First-principles data

Experimentally, CuAs2O4 (P42/mbc) has a highest zone-centre phonon of 810 cm⁻¹ (micro-Raman). With rev-vdW-DF2, we obtain for trippkeite copper(II) metaarsenite (remark: without LO-TO splitting) a highest-frequency Γ mode without LO–TO splitting of 731 cm-1.

Experimentally, WSe2 (P63/mmc) has a highest zone-centre phonon of 310 cm⁻¹ (resonant Raman scattering). Calculations on 2H-tungsten diselenide with vdW-DF-cx (remark: without LO-TO splitting) yield a highest-frequency Γ mode without LO–TO splitting of 304 cm-1.